## O5 W1 Zr1 [I4mm, No. 107]
PET-OMat-S (machine-learned potential) results
volume: 20.1 Å3/atom

## pyrite CuS2, -3% uniaxial strain along [111]
PET-OMat-S (machine-learned potential) results
volume: 16.2 Å3/atom
expt.: unstrained CuS2 (Pa-3): volume 16.17 Å³/atom (diffraction)

## Hf2 N6 Ti3 Zr1 [Cm, No. 8], -2% biaxial strain in the (001) plane
MACE-MPA-0 (machine-learned potential) results
ΔE vs. the undeformed cell: 12.28 meV/atom
average in-plane stress (σ_xx + σ_yy)/2 (tensile > 0): -9.103 GPa

## C1 Mo4 N3 Zr8 [P-3m1, No. 164]
DFT (r2SCAN) results
lattice parameter along the a axis: 3.185 Å
lattice parameter c: 29.27 Å
D_calc: 7.538 g/cm³
mean distance to the closest neighbouring atom: 2.448 Å